Computed values

Sc2SbAsO6 in R3m, +1.6% biaxial strain in the (10-10) plane, other dimensions held; DFT-PBEsol; calculated minimum vertical band gap: 3.939 eV
rhombohedral Na2PbSnCl6 in R3; r2SCANh; calculated minimum vertical band gap: 4.403 eV
RbCdInBr6 in P312; DFT-PBEsol; calculated minimum vertical band gap: 2.687 eV
tetragonal BaCu2SiS4 in I-42m; PBEsol+D3(BJ); calculated minimum vertical band gap: 1.074 eV
orthorhombic Mg3SSe2 in Immm, biaxially strained by -2% in the (001) plane; PBEsol+SOC; calculated minimum vertical band gap: 1.793 eV
MgCu2SiS4 in Pmn21; r2SCAN+D4; calculated minimum vertical band gap: 2.218 eV; vs experiment: band gap = 3.2 eV (powder, UV/Vis/NIR diffuse reflectance)
orthorhombic SrPbHf2O6 in Imm2, uniaxial [001] strain of -1%; DFT-PBEsol; calculated minimum vertical band gap: 3.620 eV
trigonal CsLiTeCl6 in P312, pressurized to 8 GPa; DFT-HSE06; calculated minimum vertical band gap: 3.041 eV
monoclinic GaScIn2N4 in Cm; HSE03; calculated minimum vertical band gap: 2.394 eV
rhombohedral KCa2InI6 in R3; DD-r2SCANH; calculated minimum vertical band gap: 4.938 eV
tetragonal K2Ba2BiSb in P-4m2, biaxially strained by -1.5% in the (100) plane; DFT-HSE06; calculated minimum vertical band gap: 1.484 eV
rhombohedral Mg2STe in R3m, biaxially strained by +4.5% in the (0001) plane; LAK; calculated minimum vertical band gap: 2.336 eV
monoclinic indium sulphide (In2S3) in C2/m, biaxially strained by +3% in the (001) plane; CAM-B3LYP+SOC; calculated minimum vertical band gap: 4.386 eV; vs experiment: unstrained In2S3 (β, I41/amd): smallest direct gap = 2.03 eV (300 K, optical)
cubic Au3TaTe4 in P-43m; DFT-HSE06; calculated minimum vertical band gap: 1.995 eV
α-calcium difluoride, uniaxial [110] strain of -0.75%; DFT-HSE06; calculated minimum vertical band gap: 9.721 eV; vs experiment: unstrained CaF2 (Fm-3m): smallest direct gap = 12.1 eV (far-UV reflectance)
1T-hafnium(IV) selenide, uniaxial [0001] strain of -2%; M11-L; calculated minimum vertical band gap: 1.716 eV; vs experiment: unstrained HfSe2 (1T, P-3m1): smallest direct gap = 2.02 eV (reflectivity)
rhombohedral KTlGe2Br6 in R3; AM05; calculated minimum vertical band gap: 2.744 eV
tetragonal Rb2NaLiSe2 in P-4m2; PBEsol+D3; calculated minimum vertical band gap: 2.170 eV
KNaTeBr6 in P312, +1% uniaxial strain along [11-20], other dimensions held; DFT-PBEsol; calculated minimum vertical band gap: 2.647 eV
monoclinic copper aluminium ditelluride (CuAlTe2) in Pm, pressurized to 0.5 GPa; MS1; calculated minimum vertical band gap: 0.906 eV; vs experiment: CuAlTe2 (I-42d) at ambient pressure: band gap = 2.06 eV
orthorhombic KRb3Pd2H4 in Amm2, uniaxial [010] strain of -2.4%, laterally clamped; DFT-HSE06; calculated minimum vertical band gap: 1.899 eV; elastic strain energy: 1.490 meV atom⁻¹; uniaxial stress (+ tensile, − compressive): -0.875 GPa
rhombohedral GST-124 (GeSb2Te4) in R3m, uniaxial [11-20] strain of +3%; DFT-HSE06; calculated minimum vertical band gap: 0.392 eV
trigonal cesium monoxide (Cs2O) in P-3m1; DFT-HSE06; calculated minimum vertical band gap: 2.713 eV; vs experiment: Cs2O (R-3m): smallest direct gap = 2.2 eV (powder, 4.2 K, optical absorption)
Hg2Zn3S4Se in Imm2; DFT-HSE06; calculated minimum vertical band gap: 1.498 eV